Simulation summary

Calculations on MgCu4In [F-43m] with HSE06 yield a calculated band gap of 0.00 eV. Calculations on Al1 Au1 Zr1 [P63mc] (on the lattice of ZrAuGa) with r²SCAN yield a ρ0λ along c of 48.32 10⁻¹⁶ Ω m². With PBEsol, we obtain for Sb1 Sn1 [R3m] (on the lattice of BiSb) a wavenumber of the lowest-lying optical phonon at the Brillouin zone centre (negative if imaginary) of 52.31 cm-1. Calculations on Al3GaN2As2 [Cmm2] with vdW-DF-cx yield a density of states within about 0.4 eV of the Fermi energy of 0.166 states/eV per atom. With PBEsol, we obtain for Al2 Ni3 Ta1 [P4/mmm] a ΔHf of -0.52 eV atom⁻¹. Calculations on F2 S1 Se1 Zn2 [P1] with HISS yield a calculated band gap of 3.55 eV. With PBEsol, we obtain for AgAuS2 [C2/m] a density of states within about 0.2 eV of the Fermi energy of 0.137 states/eV per atom. Calculations on Cu1 Ti1 W1 [P4/nmm] with PET-OMat-S (machine-learned potential) yield a wavenumber of the lowest-lying optical phonon at the Brillouin zone centre (negative if imaginary) of 106.1 cm-1. Calculations on ordered Sn0.5Ge0.25Si0.25 [Pmm2] (at 1 GPa) with HSE06 yield a density of states within about 0.2 eV of the Fermi energy of 0.014 states/eV per atom. Calculations on Na3 S4 Sb1 [I-43m] with r2SCANh yield a volume per atom of 22.8 A^3/atom. In experiments on Na3 S4 Sb1 (P-421c), the volume is 23.39 Å³/atom (diffraction). Calculations on cubic Laves phase YbCo2 (+1% biaxial strain in the (001) plane) with SevenNet-0 (machine-learned potential) (remark: without LO-TO splitting) yield a highest-frequency Γ mode without LO–TO splitting of 202 cm-1. Calculations on Nb1 Ni2 Zn3 [P4/mmm] with r²SCAN yield a ΔHf of -0.19 eV atom⁻¹.